Calculated properties

formula  symmetry  system  functional  remark  top zone-centre optical mode [cm^-1]  experiment
ZrCrN2  P-3m1  -  MACE-MPA-0 (machine-learned potential)  not the ground state; without LO-TO splitting  477  -
SeMoO6  Cmmm  -  PET-MAD-S 1.6 (machine-learned potential)  without LO-TO splitting  1012  -
Cu2InGaO4  P2/m  -3% uniaxial strain along [100]  PET-MAD-S 1.6 (machine-learned potential)  without LO-TO splitting  691  -
Zr2Fe  I4/mcm  +1% uniaxial strain along [100]  DFT (PBEsol)  without LO-TO splitting  254  -
MnFePtNi  Pmmm  -  DFT (PBE)  without LO-TO splitting  267  -
WSSe  -  sheet, -0.8% biaxial strain in its plane  GFN1-xTB (tight binding)  without LO-TO splitting  426  -
Bi2Sb2S3Te3  C2/m  -  PBE+D3(BJ)  without LO-TO splitting  233  -
CdZnW2O8  P2  -  PET-MAD-S 1.6 (machine-learned potential)  without LO-TO splitting  876  -
TiW  P21/m  under biaxial strain of +1% in the (001) plane  PET-MAD-S 1.6 (machine-learned potential)  without LO-TO splitting  253  -
Ga2AlSbAs2  P3m1  -  DFT (PBEsol)  without LO-TO splitting  330  -
NaAuO  Cmme  -  DFT (PBEsol)  without LO-TO splitting  639  -
CdZnTe2  R3m  -  DFT (PBE)  without LO-TO splitting  165  -
AuScCl4  C2/m  -  PBE+D3(BJ)  without LO-TO splitting  313  -
PbSiSb2  P3m1  -  PET-MAD-S 1.6 (machine-learned potential)  without LO-TO splitting  276  -
Ti  P6/mmm  -  DFT (PBEsol)  without LO-TO splitting  224  -
B2 ruthenium aluminide  -  +3% biaxial strain in (001), no Poisson relaxation  DFT (PBEsol)  without LO-TO splitting  288  -
RbAgCl2  P-3m1  -  PET-OMat-S (machine-learned potential)  without LO-TO splitting  165  -
M'-yttrium tantalate  P2/c  +1.6% biaxial strain in (001), no Poisson relaxation  DFT (PBE)  without LO-TO splitting  771  unstrained YTaO4 (M' (modified monoclinic), P2/c): highest zone-centre phonon = 818 cm⁻¹ (powder, Raman-active modes only, Raman spectroscopy)
MgTiO3  I4/mcm  -  MACE-MPA-0 (machine-learned potential)  without LO-TO splitting  883  MgTiO3 (R-3): highest zone-centre phonon = 714 cm⁻¹ (powder, 293 K, Raman spectroscopy)
GeSi3  Fmm2  -0.5% [001] uniaxial strain  GFN1-xTB (tight binding)  without LO-TO splitting  448  Si0.75Ge0.25 (diamond-type random alloy, Fd-3m): highest zone-centre phonon = 502 cm⁻¹ (film, 300 K, Raman scattering)
AgCu2Sn  R3m  -  PET-MAD-S 1.6 (machine-learned potential)  without LO-TO splitting  179  -
cubic barium zirconate  -  P = 5 GPa  DFT (PBEsol)  without LO-TO splitting  529  BaZrO3 (cubic perovskite, Pm-3m) at ambient pressure: highest zone-centre phonon = 520 cm⁻¹ (ceramic, IR spectroscopy)
hafnium disulfide  -  freestanding sheet  SevenNet-0 (machine-learned potential)  without LO-TO splitting  319  -
CuGaC2O6  R-3  -  MACE-MPA-0 (machine-learned potential)  without LO-TO splitting  1330  -
InGaSSe  R3m  -3% uniaxial strain along [11-20]  PBE+D3(BJ)  without LO-TO splitting  299  -
HfVO4  I-4m2  -  PET-OMat-S (machine-learned potential)  without LO-TO splitting  654  -
cubic SrTiO3  Pm-3m  +2% uniaxial strain along [110]  rigid-ion Morse (force field)  without LO-TO splitting  693  unstrained SrTiO3 (cubic perovskite, Pm-3m): highest zone-centre phonon = 546 cm⁻¹ (earlier experimental reports)
Al4P3As  Amm2  -  PET-OMAD-S (machine-learned potential)  without LO-TO splitting  423  -
rock-salt lithium chloride  Fm-3m  -  DFT (PBE)  without LO-TO splitting  169  LiCl (Fm-3m): highest zone-centre phonon = 201 cm⁻¹ (film, far-infrared transmission)
eitelite Na2MgC2O6  -  P = 2.5 GPa  DFT (r2SCAN)  without LO-TO splitting  1465  -
NbBi  I41md  under biaxial strain of -1.6% in the (001) plane  PET-MAD-S 1.6 (machine-learned potential)  without LO-TO splitting  233  -
WMoS4  -  sheet  DFT (PBEsol)  without LO-TO splitting  461  -